Simulation summary

splitting of chemisorbed SiI$_{3}$CH$_{3}$ into adsorbed SiI$_{2}$CH$_{3}$ and an iodine adatom on Si-terminated MoSi$_{2}$(112) with the tetragonal structure by harmonic transition-state theory on optB88-vdW//rev-vdW-DF2 (remark: the same calculation in rev-vdW-DF2 missed its lab check on barriers) -> log10(k$_{f}$/s⁻¹) at 200 °C 10.2, log10(k$_{f}$/s⁻¹) at 300 °C 10.7, log10(k$_{f}$/s⁻¹) at 400 °C 11.1, log10 of the reverse rate constant in s⁻¹ at 300 °C, per site at unit coverages -2.5, log10 of the reactive sticking coefficient at 300 °C -0.1
CH$_{2}$C(N)N(a) → CH$_{2}$CN(a) + N(a) on NiSi(111)-Ni/Si by RPBE//rev-vdW-DF2 (remark: not checked against measurements) -> surface reaction energy ΔE, each adsorbate in its own cell -0.05 eV
TiSi2 in Fddd, 0.2 at.% excess Ti, with a the shortest axis and c the longest by RPBE + transition-state theory with r²SCAN vibrations (remark: the same calculation in r2SCAN missed its lab check on diffusion in compounds; leaves out a mechanism that could be faster; a lower path may exist) -> E$_{a}$(Si, ∥ c, 300 °C) for net transport, non-tracer 2.23 eV, log10 D_Si (cm²/s) at 100 °C, ∥ c, net transport, not tracer -31.7, log10 D_Si (cm²/s) at 300 °C, ∥ c, net transport, not tracer -21.2, log10 D_Si (cm²/s) at 400 °C, ∥ c, net transport, not tracer -18.3
zinc-blende GaP, P vacancy, charge 0, spin 1/2, about Cs symmetry, nucleus: Ga with 3 P at 2.38 to 2.48 Å, 3.64 Å from the atom with the most spin by PBEsol on HSE06 geometries (remark: this charge is never the stable one; the isotropic part lacks core polarization) -> gallium-69 contact hyperfine constant 825 MHz, axial hyperfine coupling constant b of ⁶⁹Ga (with A∥ = a + 2b) 21.0 MHz
zinc-blende GaAs in F-43m, Gd on Ga's site, neutral, 1e20 defects/cm³ by PBEsol (partly with r²SCAN force constants) + T-matrix and Boltzmann transport (remark: the same calculation in r2SCAN missed its lab check; from a small supercell, whose images affect the defect strongly) -> lattice contribution to the thermal conductivity at 200 K 22.0 W m⁻¹ K⁻¹, lattice contribution to the thermal conductivity at 400 K 12.9 W m⁻¹ K⁻¹, lattice contribution to the thermal conductivity at 600 K 9.16 W m⁻¹ K⁻¹
In-Ga-Zn oxide (amorphous, 2:1:3 metal atomic ratio), Ga atom (bonded to 4 O at 1.82 to 1.90 Å), defect-free, quenched sample 2 by HSE06 on r²SCAN geometries (remark: such values missed their lab check; a learned potential made the glass) -> NQCC C_Q for Ga-71 19.5 MHz
amorphous phase of InGaZnO$_{4}$ (3 K/ps quench), O atom (bonded to 1 In, 1 Ga and 1 Zn; to 1 In, 1 Ga and 2 Zn without the defect; 3.59 Å from the defect) at interstitial H (charge -1; as a hydroxyl; nearest metals Ga at 2.4 Å, Zn at 2.6 Å, Ga at 2.6 Å, In at 2.7 Å and In at 2.9 Å) by HSE06 on r²SCAN geometries (remark: such values missed their lab check; a learned potential made the glass; metals trap two of the electrons, and in HSE06 such forms are almost never as stable as charge +1; includes a lasting rearrangement of the glass) -> nuclear quadrupole coupling constant C_Q of ¹⁷O 4.26 MHz
amorphous Al2O3 with 7.2 OH per nm², reaction [C2H3O2]* + MoCp2H2 → H* + [C2H3O2]MoH(C5H5)2* (MoCp2H2 = bis(cyclopentadienyl)dihydridomolybdenum) at a full inhibitor layer of acetic acid (bound by AcOH + OH* → C2H3O2* + H2O; 5.4 per nm²), less one molecule per cell,, 1.11 nm² cell, gas at 10 Pa by transition-state theory on rev-vdW-DF2//r²SCAN+rVV10 (remark: not checked against measurements; from a constrained structure, not a true saddle; one patch of a glass that a learned potential made; the reference layer relaxed to a lower form; the slab has a lower form; with estimated vibrations) -> Arrhenius activation energy at 250 °C, relative to the adsorbed state 2.05 eV, log10(k/s⁻¹) from the adsorbed state at 250 °C -7.5, log10(k_−1/s⁻¹) for the reverse step at 250 °C 10.8, log10(forward TOF / s⁻¹) at 250 °C, without the back reaction -15.0
the aqueous cleavage of the Ge-O bond of GeF3-OSiH3 (a cluster model of SiGe's oxide) by HF with H3O⁺, 3 further explicit waters, etchant at 1 mol/L, its parts already together, associative path by LC-ωPBE-D3(BJ)/SMD//B3LYP-D4 (remark: this method missed its lab check; rough, as its top isn't a saddle) -> effective activation Gibbs energy at 25 °C (maximum rise above the lowest preceding minimum, reactants included) 43.6 kJ mol⁻¹, log10 of the Eyring rate constant per bond (s⁻¹) at 25 °C and 1 M preassociated etchant 5.2
tetragonal HfO$_{2}$, W atom occupying a Hf lattice site by HSE06 (remark: this charge state isn't settled) -> closest tungsten–oxygen distance, charge state -1 2.07 Å, magnitude of the W displacement from its lattice site for defect charge -1 0.34 Å, closest tungsten–oxygen distance, charge state -2 2.04 Å, magnitude of the W displacement from its lattice site for defect charge -2 0.46 Å
an isolated pair of neutral Mo and La atoms, lowest electronic state found, spin-unrestricted by scalar-relativistic r²SCAN -> ⟨S²⟩(R = 1.4 Å) 0.75, ⟨S²⟩(R = 1.5 Å) 0.75, ⟨S²⟩(R = 1.6 Å) 0.75, ⟨S²⟩(R = 1.8 Å) 0.76, ⟨S²⟩(R = 2 Å) 3.80, ⟨S²⟩(R = 2.2 Å) 3.92
the product complex of the gas-phase ligand exchange TiBr4 + Al(CH3)3 → Ti(CH3)Br3 + Al(CH3)2Br, singlet by ωB97M-V//ωB97X-D3(BJ) (remark: not checked against measurements) -> 298 K enthalpy referenced to the isolated reactants -77.6 kJ mol⁻¹
hydroxylated monoclinic ZrO2(-111), with 4.5 bridging OH per nm², reaction O-H* + Ru(PhEt)(Et-chd) → O-Ru(Et-chd)(PhEt·H)* (Ru(PhEt)(Et-chd) = (1-ethyl-1,4-cyclohexadiene)(ethylbenzene)ruthenium), 1.33 nm² cell, gas at 10 Pa by transition-state theory on r²SCAN+rVV10 (remark: this method missed its lab check on sticking probabilities; a higher saddle may lie on the way; a lower path may exist; with estimated vibrations) -> log10 of the prefactor of the reaction from the adsorbed state in s⁻¹ at 250 °C 12.2, log10(k/s⁻¹) from the adsorbed state at 250 °C -8.6
Ge (Fd-3m) with Al on 1.85% of the Ge sites (8.1×10²⁰ cm⁻³), periodic array of neutral dopants, at the undoped r2SCAN lattice, no spin-orbit coupling, conduction band edge taken at L by HSE06 on r²SCAN geometries (remark: not checked against measurements) -> free-hole-to-acceptor ratio p/N$_{A}$ 1
GeS$_{2}$ in the amorphous state, one He atom, at one cell's bottleneck, centred 2.71 Å from the nearest atom of the undisturbed glass, closest contact He to S 2.75 Å by r²SCAN on r²SCAN+rVV10 geometries (remark: not checked against measurements; a learned potential made the glass) -> energy barrier for permeation from the gas phase to the highest saddle point on the most favourable path through the glass 0.19 eV, E$_{a}$ for diffusion (highest transition state on the easiest route through the glass vs. the most stable site) 0.19 eV
(100)-oriented Si$_{0.5}$Ge$_{0.5}$ with every surface dimer passivated as Si–OH and Ge–H, on alternate sides of the dimer row, etch step (*Ge)(*GeH)(*Si)Si(OH) + HF(g) → (*Ge)(*GeH)SiF(OH) + *SiH (HF breaking the Si-Si back bond), at the Si that starts bonded to O at 1.66, Si at 2.36, Ge at 2.40 and Ge at 2.47 Å, whose 2.36 Å bond breaks, 1.22 nm² cell by transition-state theory on rev-vdW-DF2//r²SCAN+rVV10 (remark: r2SCAN+rVV10 missed its lab check on barriers; one random arrangement of the alloy) -> log₁₀ of the barrier-crossing rate (s⁻¹ per free site) from the gas phase at 250 °C and 1 Torr -6.2, log₁₀ of the barrier-crossing rate (s⁻¹ per free site) from the gas phase at 600 °C and 1 Torr -2.6, log₁₀ of the surface reaction rate constant k (s⁻¹) from the adsorbed state at 25 °C -13.3, log₁₀ of the surface reaction rate constant k (s⁻¹) from the adsorbed state at 250 °C -2.2, log₁₀ of the surface reaction rate constant k (s⁻¹) from the adsorbed state at 600 °C 3.8
polar orthorhombic (Pca21) ZrO$_{2}$ with Sc on 6.25% of the cation sites and F on 3.12% of the anion sites, stress-free, one quasi-random Zr30Sc2O62F2 cell, single domain, axis 1 the long one and 3 along the polarization as counted from fluorite by LDA (remark: not checked against measurements) -> stiffness matrix element C11 396 GPa, stiffness matrix element C22 386 GPa, stiffness matrix element C33 373 GPa, stiffness matrix element C23 132 GPa, stiffness matrix element C13 125 GPa, stiffness matrix element C12 162 GPa
bare Ru(0001), reaction [C6H5N]H* + Ta(NtBu)(NMe2)3 → [C6H5N]Ta(NtBu)(NMe2)2* + HNMe2 (Ta(NtBu)(NMe2)3 = (tert-butylimido)tris(dimethylamido)tantalum) at a full inhibitor layer of aniline (bound by aniline → C6H6N* + ½ H2; 1.9 per nm²), 1.57 nm² cell by r²SCAN+rVV10 (remark: not checked against measurements) -> energy of the transition state with respect to the separated reactants -0.39 eV, barrier height measured from the adsorbed state 0.76 eV, reaction energy with the products still adsorbed, referenced to the separated reactants -1.17 eV, reaction energy to the fully separated products, referenced to the separated reactants -0.93 eV
Al$_{2}$SiO$_{5}$ in the amorphous state, one H2 molecule, at one cell's lowest site, centred 2.48 Å from the nearest atom of the undisturbed glass, closest contact H to O 2.30 Å by r²SCAN on r²SCAN+rVV10 geometries (remark: not checked against measurements; a learned potential made the glass; bonds of the glass change; counted from a lower form of the glass) -> insertion energy (from the gas phase, negative when bound) 0.14 eV
Ru-Sn compound RuSn$_{2}$ in No. 140 by r2SCAN -> unit-cell edge length a 6.382 Å, c lattice constant 5.767 Å [expt.: a = 6.389, c = 5.693 Å (diffraction)]
strontium palladium arsenide SrPd$_{2}$As$_{2}$ in No. 139, r2SCAN structure by r²SCAN + Boltzmann transport with a constant mean free path (remark: not checked against measurements) -> Δρ$_{⊥}$/ρ$_{0}$ (orbital, averaged over three axes, Bλ = 100 T·nm) 0.60 %, Δρ$_{⊥}$/ρ$_{0}$ (orbital, averaged over three axes, Bλ = 1000 T·nm) 20 %, ordinary (orbital) longitudinal magnetoresistance averaged over three axes at a field–mean-free-path product of 100 T nm 0.20 %, ordinary (orbital) longitudinal magnetoresistance averaged over three axes at a field–mean-free-path product of 1000 T nm 8.4 %
the gas-phase dissociative ionization e⁻ + CF2Cl → CF2⁺ + Cl + 2 e⁻ by PBE0-D3(BJ)//ωB97X-D3(BJ) (remark: not checked against measurements) -> thermochemical threshold at 0 K 13.52 eV
otherwise H-covered GaN(0001), reaction CH3* → CH3(g) (desorption of a radical) at a surface Ga atom, H on three top atoms in four, a neighbouring Ga bears H, 1.05 nm² cell by RPBE//r²SCAN+rVV10 (remark: not checked against measurements) -> energy change on desorption 2.87 eV
a 6-atom Ru cluster on monolayer MoS2, unreacted with the surface by rev-vdW-DF2 (remark: the same calculation in r2SCAN+rVV10 missed its lab check; its magnetic state differs between methods; the flat form isn't level) -> energy of the heaped or upright form less the flat-lying form -1.39 eV
gas-phase oxidative addition MoCp(CO)(NO) + SiH4 → MoH(SiH3)Cp(CO)(NO) by PBE0-D3(BJ)//ωB97X-D3(BJ) (ωB97X-V for some structures) (remark: the same calculation in ωB97M-V missed its lab check on transition metals' reaction enthalpies; the bond is only partly broken in the product) -> enthalpy change of the reaction at 298 K -156.1 kJ mol⁻¹
gas-phase ligand exchange MoH2Cp2 + SiH3N(CH3)2 → MoH(N(CH3)2)Cp2 + SiH4 by transition-state theory with Eckart tunneling on PBE0-D3(BJ)//ωB97X-D3(BJ) (remark: not checked against measurements; part of the path wasn't followed, so the barrier may be higher) -> log10 of the bimolecular rate constant in cm³/(molecule·s) at 100 °C (high-pressure limit) -48.1, log10 of the bimolecular rate constant in cm³/(molecule·s) at 200 °C (high-pressure limit) -41.4, log10 of the bimolecular rate constant in cm³/(molecule·s) at 300 °C (high-pressure limit) -37.0, log10 of the bimolecular rate constant in cm³/(molecule·s) at 400 °C (high-pressure limit) -33.8
CH$_{3}$NHCH* -> CH$_{3}$NHC* + H* on RhSi(011) with the MnP structure, Si-terminated, in the b < a < c setting by RPBE//rev-vdW-DF2 (remark: not checked against measurements) -> surface reaction energy ΔE, each adsorbate in its own cell 0.63 eV
dissociation of adsorbed HN(CH$_{3}$)$_{2}$ into N(CH$_{3}$)$_{2}$* and H* on Si-terminated NbSi$_{2}$(10$\bar{1}$2) by harmonic transition-state theory on rev-vdW-DF2 (remark: this method missed its lab check on barriers) -> log10(k$_{f}$/s⁻¹) at 200 °C 5.5, log10(k$_{f}$/s⁻¹) at 300 °C 6.8, log10(k$_{f}$/s⁻¹) at 400 °C 7.7, log10 of the reverse rate constant in s⁻¹ at 300 °C, per site at unit coverages 1.2, log10 of the reactive sticking coefficient at 300 °C -0.6
bilayer of WSSe (Se-W-S from the bottom) on MoSe2 midway between AbA BcB and AbA CaC stacking, sites lettered from the bottom, anions in capitals, strained to a common lattice by rev-vdW-DF2 (remark: not checked against measurements; sensitive to the choice of valence shells) -> energy difference ΔE with respect to the AbA BcB stacking order 14.92 meV per unit cell, d$_{int}$ (distance between the layers' facing atomic planes) 3.314 Å
argutite (GeO$_{2}$), V$_\text{O}$-mediated F$_\text{O}$ diffusion, path: the lowest for long-range travel along one line, charge +3 by PBEsol (remark: the pair may not be bound; not checked against measurements) -> E$_{m}$ 1.62 eV
polar orthorhombic (Pca21) Hf0.5Zr0.5O2 with Lu on 6.25% of the cation sites and compensating vacancies on 1.56% of the O sites, stress-free, one quasi-random Hf15Zr15Lu2O63 cell, uniform polarization reversal with the polar and spacer layers swapping roles by r²SCAN+rVV10 -> average anion displacement relative to the cations 0.537 Å, average effective charge carried by an anion during switching -1.96 e
O-vacancy defect near the interface between Al$_{2}$O$_{3}$ and GaN(0001), 3.8 Å into the amorphous Al2O3 from interface 2, the N face, (000-1), of GaN against Al2O3, at a site bonded to 4 Al by TASK (remark: one site in one model; not converged with the cell's size; a lower structure may be missing; the same calculation in HSE06 missed its lab check) -> Hubbard U of the defect level, U_eff, with q = +1 as the middle charge state -0.71 eV